HfPtZn2 [F-43m, cubic] by GGA-PBEsol (remark: without LO-TO splitting) -> highest zone-center phonon 177 cm⁻¹
SrGaAlTe4 [P4/nbm, tetragonal] by WC -> volume 31.6 Å³ per atom
ZrTi2Pt3Si3 [P3m1, trigonal], +2% biaxial strain in the (0001) plane by SCAN+rVV10 -> energy relative to the unstrained cell 13.53 meV/atom, mean in-plane stress, positive in tension 6.224 GPa
spinel CdAl2O4, +1.5% shear strain between [110] and [001] by r²SCAN -> mean distance to the nearest neighbour 1.961 Å, shortest distance from Al to its first shell of neighbours 1.932 Å, longest distance from Al to its first shell of neighbours 1.947 Å
ZrTi3C2S2 [P3m1, trigonal] by r2SCAN-L -> volume 13.3 Å³ per atom
Zr3PtGa5 [P-62m, hexagonal] by rev-vdW-DF2 -> theoretical band gap 0.00 eV
CuGaCl4 [I-4], -2% biaxial strain in the (001) plane by GGA-PBEsol -> theoretical band gap 2.04 eV
ScInAl2N4 [R-3m, rhombohedral], -1.2% biaxial strain in the (0001) plane by HSE -> theoretical band gap 2.66 eV
BeHg3Te4 [I-42m] by MS0 -> volume 30.7 Å³ per atom
AuGaSiSe4 [I-4, tetragonal] by GGA-PBEsol -> bulk modulus 40 GPa
W3TaSi2C6 [P3m1, trigonal] by MS-B86bl -> density of states within about 0.4 eV of the Fermi level 0.457 states/eV per atom
3R-MoSe2 by HSE06+D3 -> lattice constant a 3.266 Å, lattice constant c 19.62 Å, density 6.980 g/cm³, mean distance to the nearest neighbour 2.506 Å, shortest distance from Mo to its first shell of neighbours 2.506 Å, longest distance from Mo to its first shell of neighbours 2.506 Å; vs experiment: a = 3.292, c = 19.392 Å (3-layer polytype, powder); MoSe2 (P63/mmc): density = 6.9 g/cm³
Be3Mg3S5Te [P3m1] by GGA-PBEsol -> lowest optical phonon at the zone centre (negative if imaginary) 38.05 cm⁻¹, mean electronic relative permittivity 5.100, long-wavelength refractive index (mean over directions) 2.258
Y2NiMg [P4/mmm, tetragonal] by HISS (remark: doubtful) -> mean Fermi velocity 5.173 10⁵ m/s
HfSnS2Se2 [Cm], -4.5% uniaxial strain along [001] by rVV10 -> volume 24.8 Å³ per atom
HfMo2O [Cmmm] by AM05 -> volume 14.1 Å³ per atom